DFT results

NbPtSi (Pnma), (110) surface, 9.8 Å film
functional: DFT (r2SCAN)
mean nearest-neighbour distance: 2.459 Å
film thickness measured between the outermost atomic centers: 9.007 Å
shortest interatomic distance: 2.331 Å

La-Ag-Au-Sn compound La2AgAu3Sn4 (P-4m2), neutral point defect v_Au (5-fold site), 30-atom cell, chemical potentials of the pure elements
functional: DFT (r2SCAN)
formation energy E_f: 0.87 eV

Ta-Rh-Cu compound TaRhCu4 (F-43m), neutral point defect Cu_Ta, 24-atom cell, chemical potentials of the pure elements
functional: N12
remark: doubtful: it includes the strain energy of another functional's geometry
formation energy E_f: 1.43 eV

Ti-Rh-Ni compound TiRh2Ni (P4/mmm), point defect Pd_Ni, sublattice concentration 1/8
functional: r²SCAN+rVV10
N(E) within ~0.4 eV of EF: 0.823 states/eV per atom

LaPt2B2C (I4/mmm), N substituting for C, 1 in 5
functional: hybrid DFT (HSE06)
N(E) within ~0.4 eV of EF: 0.269 states/eV per atom

Sr-Nb-Sn compound SrNb6Sn6 (P6/mmm), neutral point defect v_Sn (site 1 of 3), 26-atom cell, chemical potentials of the pure elements
functional: DFT (r2SCAN)
formation energy E_f: 3.83 eV

Cr3C2 (chromium carbide) (R-3c), (0001) surface plane, thickness t = 6.8 Å
functional: DFT-LDA
surface energy: 3.53 J/m2

Y-Ag-Pd-Bi compound YAgPd4Bi2 (P4/mmm)
functional: DFT (r2SCAN)
lattice constant a: 3.472 Å
length of lattice vector c: 6.537 Å
theoretical density: 10.96 g/cm3
mean nearest-neighbour distance: 2.929 Å
mean separation ⟨d⟩ between yttrium and its 14 closest neighbors: 3.120 Å
mean separation ⟨d⟩ between silver and its 14 closest neighbors: 3.120 Å

enargite-type Cu3SbS4
functional: HSEsol
N(E) within ~0.4 eV of EF: 0.006 states/eV per atom

Y-Ir-Ga compound Y2Ir3Ga (R-3m), point defect Ge_Ga, sublattice concentration 1/4
functional: HSE12s+SOC
N(E) within ~0.4 eV of EF: 0.492 states/eV per atom

Ag3PSe4 (Pmn2_1), point defect Bi_Se (site 1 of 3), sublattice concentration 1/16
functional: DFT (r2SCAN)
remark: doubtful
theoretical widest DOS gap near the Fermi level EF: 0.451 eV
theoretical occupied-unoccupied gap: 0.451 eV

Ni2SiO4 spinel, point defect Pd_Ni, sublattice concentration 1/8
functional: GAM
remark: doubtful: it includes the strain energy of another functional's geometry
energy of substitution: 1.84 eV

Al2SiO5 (Pnnm), Cd substituting for Al (5-fold site), 1 in 8
functional: hybrid DFT (HSE06)
lattice constant a: 8.001 Å
unit-cell parameter b: 8.005 Å
length of lattice vector c: 5.614 Å
average of the 5 shortest interatomic distances from the doping site: 2.067 Å
ΔV_atom/V_atom: 5.189 %

Cr2FeGaN (chromium iron gallium nitride) (P4/mmm), neutral point defect Fe_Cr, 30-atom cell, chemical potentials of the pure elements
functional: hybrid DFT (HSE06)
remark: doubtful: it includes the strain energy of another functional's geometry
formation energy E_f: 0.34 eV

CdI2-type SnSe2, point defect Bi_Se, sublattice concentration 1/18
functional: vdW-DF
remark: doubtful: it includes the strain energy of another functional's geometry
energy of substitution: 1.43 eV

LiInS2 (Pna21), (100) surface, 3.4 Å film
functional: optB88-vdW
theoretical band-gap energy: 2.40 eV
measured: bulk LiInS2 (orthorhombic wurtzite-type (beta-NaFeO2 type), Pna21): band gap 3.57 eV (single crystal, 300 K, optical absorption edge)

CaPb2O2Cl2, point defect Sb_Pb in a sheet, sublattice concentration 1/10
functional: DFT-LDA
remark: doubtful
VBM depth below vacuum: 4.40 eV

Ni-Au-In compound NiAu2In (P4/mmm), neutral point defect In_Ni, supercell size: 32 atoms
functional: DFT (PBEsol)
N(E) within ~0.4 eV of EF: 0.481 states/eV per atom

Fe-Ru-Ga compound FeRu3Ga2 (Amm2)
functional: PET-OMat-S (machine-learned potential)
volume: 13.6 Å³ per atom

Sc2AsPO8 (Amm2)
functional: DFT (r2SCAN)
theoretical density: 3.645 g/cm3
mean nearest-neighbour distance: 1.682 Å
lattice constant a: 6.702 Å
unit-cell parameter b: 5.430 Å
length of lattice vector c: 8.107 Å
mean separation ⟨d⟩ between phosphorus and its 4 closest neighbors: 1.542 Å

Rb2NaHgF6 (I4/m)
functional: DFT (PBEsol)
remark: without LO-TO splitting
highest-frequency Γ mode without LO–TO splitting: 433 cm⁻¹

Sc3As2S (C2/c)
functional: PET-OMat-S (machine-learned potential)
Debye temperature (elastic): 432.4 K

Mo3VTe8 (molybdenum vanadium telluride) (Pmm2), point defect Bi_Te (site 2 of 4), sublattice concentration 1/16
functional: rVV10
lattice constant a: 3.621 Å
unit-cell parameter b: 13.83 Å
length of lattice vector c: 6.301 Å
average of the 3 shortest interatomic distances from the doping site: 2.904 Å
ΔV_atom/V_atom: -0.541 %

Sc4InGaN6 (scandium indium gallium nitride) (Pm), point defect O_N (next to 1 In and 5 Sc), sublattice concentration 1/12
functional: DFT (r2SCAN)
lattice constant a: 5.513 Å
unit-cell parameter b: 3.162 Å
length of lattice vector c: 7.757 Å
average of the 6 shortest interatomic distances from the doping site: 2.294 Å
ΔV_atom/V_atom: -0.188 %

Pd-Au-Ag-Cu compound Pd2Au2AgCu2 (C2/m), (001) surface plane, thickness t = 17.7 Å
functional: r²SCAN+SOC
N(E) within ~0.2 eV of EF: 0.290 states/eV per atom

Nb4O5 (niobium oxide) (P4_2/nmc), point defect Sb_Nb, sublattice concentration 1/16
functional: vdW-DF-cx
remark: doubtful: it includes the strain energy of another functional's geometry
energy of substitution: 3.92 eV

HfTi2VO8 (hafnium titanium vanadium oxide) (Cm), point defect S_O (site 2 of 8), sublattice concentration 1/32
functional: DFT (r2SCAN)
lattice constant a: 12.39 Å
unit-cell parameter b: 3.892 Å
length of lattice vector c: 6.554 Å
average of the 3 shortest interatomic distances from the doping site: 2.381 Å
ΔV_atom/V_atom: 1.809 %

YSiTe3 (P-31m)
functional: optB88-vdW
electron band mass: 0.45 m_e

Sc5Pt4Sn (P4/mmm), Ti substituting for Sc (site 3 of 3), 1 in 20
functional: PET-OMAD-S (machine-learned potential)
energy of substitution: 1.01 eV

Ga6P3As2Sb (Pmm2), neutral Ga vacancy (site 3 of 6), 24-atom cell, from the pure elements
functional: MACE-MPA-0 (machine-learned potential)
formation energy E_f: 3.39 eV

Eu2Cu3AuGe4 (europium copper gold germanide) (C222)
functional: DFT (PBEsol)
mean separation ⟨d⟩ between gold and its 4 closest neighbors: 2.546 Å

Hf2Nb2S5Te3 (Pm)
functional: rVV10
N(E) within ~0.4 eV of EF: 0.527 states/eV per atom